AsB5P2Sb2 (space group C2, No. 5), Bi_Sb, substitution level 1/8 by HSE (remark: doubtful: the cell isn't fully relaxed) → substitution energy 1.13 eV
AuCu2Zn (space group P4/mmm, No. 123), V_Cu^{0}, 32-atom supercell, referenced to the pure elements by r²SCAN+SOC → formation energy 0.59 eV
SrPdIn3Ga (space group Cm) by r²SCAN → mean distance from In to its nearest neighbour 2.830 Å, mean distance from Ga to its nearest neighbour 2.566 Å
Ag2Al (space group P-62m), neutral Al vacancy (site 1 of 2), 27-atom cell, Al-rich by PET-OMAD-S (machine-learned potential) → formation energy 0.87 eV
BrOPu (space group P4/nmm, No. 129), (100) facet, 10.1 Å slab by r²SCAN → largest spin moment on one atom 5.009 μB
N2Nb3 (space group R-3c, No. 167), V_N^{0}, supercell of 40 atoms by r²SCAN → mean outward shift of the defect site's first shell of neighbours -0.006 Å, largest shift of a host atom 0.101 Å
Al3As2P (space group C2, No. 5), (100) facet, 17.8 Å slab by LDA → calculated smallest direct gap 0.924 eV
Lu2ZrO5 (space group Cmcm), (110) surface, 7.6 Å film by HISS+SOC → calculated band gap 5.81 eV
chalcopyrite As2SiZn (space group I-42d, No. 122), Ga_Si, substitution level 1/8 by r²SCAN → calculated widest gap near the Fermi level 1.481 eV, calculated gap between filled and empty levels 0.000 eV [experimental value: undoped As2SiZn (I-42d): band gap 1.7 eV]
AsLa2Pd4Sb3 (space group P-4m2, No. 115), Pd_Sb^{0} (5-fold site), 30-atom supercell, referenced to the pure elements by HSE (remark: doubtful: it includes the strain energy of another functional's geometry) → formation energy 2.34 eV
PtSTe (space group P21/m, No. 11), (001) facet, 13.4 Å slab by HSE12+SOC → work function 4.81 eV
Al3As3Ga3PSb2 (space group Cm, No. 8) by GW (G0W0@PBEsol) → calculated smallest direct gap 1.590 eV
AlFe2Ga (space group Fm-3m, No. 225), Al_Ga^{0}, supercell of 32 atoms by HSE (remark: doubtful: the cells may be in different spin or electronic states, so their differences needn't come from the stated change) → density of states within about 0.4 eV of the Fermi level 0.274 states/eV per atom, spin polarisation near the Fermi level -28.54 %, net spin moment of the cell 36.44 μB, largest spin moment on one atom 2.483 μB
Br4CaRb2 (space group C2/m, No. 12) by r²SCAN+rVV10+SOC (remark: doubtful: it includes the strain energy of another functional's geometry) → formation energy -2.31 eV/atom
N4PSbU4 (space group Cmmm, No. 65) by HISS → magnetic moment 0.60 μB/atom
Ba2Sb4Sn2Sr (space group C2/m, No. 12), (010) facet, 10.7 Å slab by HSE → calculated smallest direct gap 0.394 eV
InAlS2 (space group C2/m) by r²SCAN → lattice constant a 10.61 Å, lattice constant b 5.791 Å, lattice constant c 6.660 Å
AgAl6 (space group R-3m, No. 166), (11-20) facet, 5.7 Å slab by PET-MAD-S 1.6 (machine-learned potential) → surface energy 1.01 J/m2
GaInSSe (space group P3m1, No. 156), freestanding sheet, 2 layers thick by HISS (remark: doubtful) → electron affinity 4.23 eV
C2GeInSc4 (space group P-6m2, No. 187), Sc_Ge^{0}, supercell of 32 atoms by r²SCAN+SOC → density of states within about 0.4 eV of the Fermi level 0.469 states/eV per atom
InS2Sc4 (space group P21/m, No. 11) by r²SCAN → density of states within about 0.4 eV of the Fermi level 0.601 states/eV per atom
AlMg3Sc4 (space group P4/mmm, No. 123), (110) facet, 12.3 Å slab by vdW-DF2 → work function 4.00 eV
Al2Ga4P3Sb3 (space group Pm, No. 6), V_Sb^{0} (next to 1 Al and 3 Ga), supercell of 24 atoms by SCAN+rVV10 (remark: doubtful: the moment doesn't fit the electron count, so bands are partly filled on this k-mesh) → calculated gap between filled and empty levels 0.000 eV
TlFeBr3 (space group Pnma), (001) surface, 22.6 Å film by HSE → calculated band gap 3.30 eV